First-principles data

formula  space group  case  method  remark  net spin moment [μB per atom]  observed
monoclinic CaMn$_2$O$_4$  C2/c  -  revPBE  -  0.0  -
orthorhombic Sr$_2$MnFeO$_5$  Fmmm  -  r²SCAN  -  0.1  -
CsCl-type CoSi  Pm-3m  -  PBEsol  -  0.3  -
cubic CoTi  Pm-3m  -  PBEsol  -  0.3  -
BiFe2O6Ti  R3  -  LAK  -  0.0  -
monoclinic MgMnSeTe  Pm  uniaxial [001] strain of +2%, laterally clamped  PBE  -  0.0  -
trigonal CoInCu  P3m1  -  optB88-vdW  -  0.0  -
monoclinic HfZrMo$_2$O$_8$  P2/m  -  PBEsol  -  0.3  -
tetragonal PrMnO$_2$S  P4/mmm  -  PBE  -  1.2  -
hexagonal Nb$_3$NiSe$_6$  P6$_3$22  -  PBE  not the ground state  0.1  -
TiRuO4  P21/c  at 5 GPa  BLYP  -  0.0  -
L12 trinickel aluminide  -  -  LAK  -  0.3  saturation moment per atom = 0.0575 μB (L12)
cubic MnFePd$_6$  Fm-3m  -  AM05  -  1.1  -
orthorhombic KCuCoF$_5$  Imma  -  r²SCAN  -  0.4  -
MoP  F-43m  -  PBE  -  0.5  -
orthorhombic ZnCoF$_4$  Cmmm  -  PBEsol+U  -  0.5  -
tetragonal Fe$_3$Pt$_2$  I4/mmm  -  PBEsol  -  1.8  -
orthorhombic CoNiCu  Fmm2  -  WC  -  0.7  -
hexagonal TiTa$_2$CN$_2$  P-6m2  -  r²SCAN  -  0.2  -
tetragonal Co$_3$Fe  P4/mmm  -  PBEsol  not the ground state  1.0  -
tetragonal Sr$_3$HfMn$_2$O$_9$  P4mm  -2.25% equibiaxial strain in (001)  LDA+U  -  0.0  -
tetragonal LaCo$_2$As$_2$  I4/mmm  constrained to the LaPd$_2$As$_2$ lattice  PBE  -  0.4  LaCo2As2 (I4/mmm): net moment = 0.176 μB/atom (with 1.98 Co atoms per formula unit, at 10 K, from the magnetisation in a field, on a polycrystal)
rhombohedral Cs$_4$HgNi$_3$F$_{12}$  R-3m  -  PBEsol  -  0.3  -
tetragonal ScTaFe$_3$Pt$_3$  P-4m2  -  PBE  -  0.7  -
monoclinic Hf$_3$VO$_8$  C2/m  -  WC  -  0.1  -
monoclinic CdMnSeTe  Cm  uniaxial [100] strain of +1.5%, laterally clamped  HSE06  -  0.0  -
rhombohedral MnTi$_2$SnO$_6$  R3  -  PBE  -  0.5  -
monoclinic Fe$_2$CoCu  P2/m  +2.4% equibiaxial strain in (001)  LAK  -  1.9  -
orthorhombic WMoCo$_2$Al$_4$  Pmm2  -1% equibiaxial strain in (001)  vdW-DF-cx  not the ground state  0.1  -
fluorite PrO2  Fm-3m  -  LDA  -  0.3  -
tetragonal TiCo$_2$Al  P4/mmm  -4.5% [001] uniaxial strain  RPBE  -  0.2  unstrained TiCo2Al (Fm-3m): saturation moment per atom = 0.1875 μB (5 K, SQUID magnetometry)
orthorhombic MnFe$_2$Co  Immm  -  r²SCAN  -  2.4  -